[PET-OMAD-S (machine-learned potential)] CuAu-ordered GaAlN2 (P-4m2), +2.25% shear strain between [100] and [001]: lowest optical phonon at the zone centre (negative if imaginary) = 243.7 cm⁻¹, mean lattice thermal conductivity at 300 K = 125.8 W/(m K), lattice thermal conductivity across the c axis at 300 K = 136.1 W/(m K), lattice thermal conductivity along the c axis at 300 K = 105.2 W/(m K), mean lattice thermal conductivity at 300 K with a single isotope of each element = 134.2 W/(m K)
[r2SCAN] CuO2 (Immm): volume = 9.9 Å³ per atom; vs measured: CuO2 (Fmmm): volume 18.93 Å³/atom (diffraction)
[HSE06+D3] montroydite (HgO), sheared by +3.38% between the [100] and [001] axes: lowest optical phonon at the zone centre (negative if imaginary) = 37.09 cm⁻¹
[rSCAN] Mg3BN3 (P4/mmm), -1.2% uniaxial strain along [110]: volume = 10.5 Å³ per atom; vs measured: unstrained Mg3BN3 (P63/mmc): volume 12.46 Å³/atom (diffraction)
[rVV10] ordered Ta0.75Nb0.25Te2 (R-3m): volume = 28.4 Å³ per atom
[AM05] Fe3GaSi2 (P6/mmm), +1.6% biaxial strain in the (0001) plane: magnetic moment = 0.00 μB per atom
[PBEsol] Li2KSb (R3m): lowest optical phonon at the zone centre (negative if imaginary) = 58.84 cm⁻¹
[HISS] BP (Fm-3m): calculated band gap = 0.00 eV; vs measured: BP (F-43m): band gap 2.0 eV (298 K)
[r²SCAN+D3(BJ)] PtSr2H4 (I4/mmm): static dielectric constant = 14.0
[r²SCAN+D3(BJ)] BeSe (P-3m1): lowest optical phonon at the zone centre (negative if imaginary) = 96.00 cm⁻¹, mean lattice thermal conductivity at 300 K = 40.19 W/(m K), lattice thermal conductivity across the c axis at 300 K = 59.07 W/(m K), lattice thermal conductivity along the c axis at 300 K = 2.431 W/(m K), mean lattice thermal conductivity at 300 K with a single isotope of each element = 46.88 W/(m K)
[PBEsol] GaCuPtIr (F-43m): bulk modulus = 239 GPa
[HSE06] MgHg3S4 (P-4m2): calculated smallest direct gap = 1.174 eV
[PBEsol] ordered Ge0.5Si5.5C (R3m), under uniaxial strain of -1.6% in the [0001] direction: density of states within about 0.4 eV of the Fermi level = 0.120 states/eV per atom, energy relative to the unstrained cell = 3.052 meV/atom, uniaxial stress, positive in tension = -3.516 GPa
[r²SCAN+rVV10] AlHgAgTe3 (Cm): formation energy = -0.30 eV per atom
[PET-OMat-S (machine-learned potential)] Ga3InAsSb3 (R3m), biaxially strained by -3% in the (0001) plane: volume = 28.8 Å³ per atom
[vdW-DF3-opt1] NiPdSn (I4/mmm): volume = 15.9 Å³ per atom